crystal  symmetry  method  V/N [Å³ per atom]  lab value
tetragonal Na4MnOF4  P4/nmm  r2SCAN+U  11.8  -
YThCo4B4  P4/mmm  DFT (r2SCAN)  12.2  -
cesium silver bismuth chloride double perovskite  Fm-3m  DFT-PBE  32.9  volume = 31.43 Å³/atom (293 K, diffraction)
tetragonal SrCaMnO4  I4mm  r2SCAN+U  12.2  -
orthorhombic ScPtCu  Cmcm  DFT (r2SCAN)  16.4  -
cubic SrMn2H6  Fd-3m  DFT (r2SCAN)  8.8  -
Li2MoO4  P-1  DFT (r2SCAN)  13.4  Li2MoO4 (R-3): volume = 13.49 Å³/atom (150 K, diffraction)
triclinic Cs3CuCoO5  P-1  DFT (r2SCAN)  22.0  -